Task: estimate the rev-vdW-DF2 result for MoNbS$_{4}$ (space group P-6m2) (+2.4% (0001) biaxial strain).
Answer: average volume per atom 19.5 Å³/atom

Q: What does optB86b-vdW give for TaNbC$_{2}$ (space group P4/mmm)?
A: The average volume per atom is 11.2 Å³/atom.

Task: estimate the PET-OMat-S (machine-learned potential) result for beta-quartz GeO2 (space group P6222).
Answer: average volume per atom 16.8 Å³/atom
As measured, GeO2 (P42/mnm) has a volume of 9.26 Å³/atom (diffraction).

Q: What does MACE-MPA-0+D3(BJ) (machine-learned potential) give for In3Al2Sb5 (space group I-4m2)?
A: The average volume per atom is 32.2 Å³/atom.

Task: estimate the GFN1-xTB (tight binding) result for Cu2BrI (space group P3m1).
Answer: average volume per atom 27.3 Å³/atom

Q: What does DFT-PBEsol give for W$_{6}$Mo (space group Fmmm) (uniaxial [010] strain of -0.75%)?
A: The average volume per atom is 15.6 Å³/atom.

Task: estimate the DFT (LDA) result for Na$_{3}$AgO (space group Pm-3m) (-2.4% (001) biaxial strain).
Answer: average volume per atom 17.5 Å³/atom

Task: estimate the GFN1-xTB (tight binding) result for InGaN$_{2}$ (space group P3m1) (uniaxial [1-100] strain of -1.5%).
Answer: average volume per atom 14.9 Å³/atom

Task: estimate the DFT (LDA) result for WMoS2Se2 (space group P-6m2) (-1% uniaxial strain along [1-100]).
Answer: average volume per atom 18.2 Å³/atom

Task: estimate the DFT-PBE result for Na2MnCl4 (space group Pbam) (-3% uniaxial strain along [001]).
Answer: average volume per atom 22.9 Å³/atom
In the lab, unstrained Na2MnCl4 (Pbam) shows a volume of 22.66 Å³/atom (diffraction).

Q: What does DFT-PBEsol give for TiNbCl$_{6}$ (space group Fm-3m) (2 GPa)?
A: The average volume per atom is 26.1 Å³/atom.

Task: estimate the PW91 result for vacancy-ordered double perovskite caesium hafnium iodide.
Answer: average volume per atom 46.1 Å³/atom
Measurements on it find a volume of 43.46 Å³/atom (diffraction).

Task: estimate the EAM (force field) result for Co$_{5}$Pd$_{2}$ (space group C2/m).
Answer: average volume per atom 12.4 Å³/atom

Q: What does PET-MAD-S 1.6 (machine-learned potential) give for La$_{3}$Si$_{2}$F (space group P-4m2)?
A: The average volume per atom is 27.9 Å³/atom.

Q: What does DFT-r2SCAN give for Hf$_{3}$ZrTi$_{2}$N$_{6}$ (space group C2/m)?
A: The average volume per atom is 11.0 Å³/atom.

Task: estimate the DFT-PBEsol result for InGaAlN3 (space group Cm) (-1.5% biaxial strain in the (001) plane).
Answer: average volume per atom 12.2 Å³/atom

Task: estimate the MACE-MPA-0+D3(BJ) (machine-learned potential) result for LaYAl2O6 (space group P4/mmm) (at 20 GPa).
Answer: average volume per atom 9.6 Å³/atom

Q: What does DFT-PBE give for SrPbSn$_{2}$O$_{6}$ (space group Amm2)?
A: The average volume per atom is 14.0 Å³/atom.

Q: What does GFN1-xTB (tight binding) give for Ag$_{2}$IBr (space group P4/nmm)?
A: The average volume per atom is 27.1 Å³/atom.

Q: What does PET-OMAD-S (machine-learned potential) give for TaTiC2 (space group R-3m) (-1.2% uniaxial strain along [1-100])?
A: The average volume per atom is 10.4 Å³/atom.

Task: estimate the DFT-PBE result for rock-salt indium(III) phosphide (space group Fm-3m).
Answer: average volume per atom 21.2 Å³/atom
Measurements on InP (F-43m) find a volume of 25.27 Å³/atom (diffraction).

Q: What does MACE-MPA-0 (machine-learned potential) give for MnFePtNi (space group Pmmm) (-1.6% (001) biaxial strain)?
A: The average volume per atom is 12.9 Å³/atom.

Q: What does DFT-PBEsol give for fluorite-type scandium dihydride (space group Fm-3m) (+3% (001) biaxial strain)?
A: The average volume per atom is 9.1 Å³/atom.
Measurements on unstrained ScH2 (Fm-3m) find a volume of 9.12 Å³/atom (diffraction).

Task: estimate the DFT-PBE result for rutile FeF2 (space group P42/mnm) (-1% biaxial strain in the (001) plane) (remark: doubtful: it relaxed to a cell whose proportions differ from the given one's by over 8%).
Answer: average volume per atom 12.4 Å³/atom
In the lab, unstrained FeF2 (P42/mnm) shows a volume of 12.17 Å³/atom (diffraction).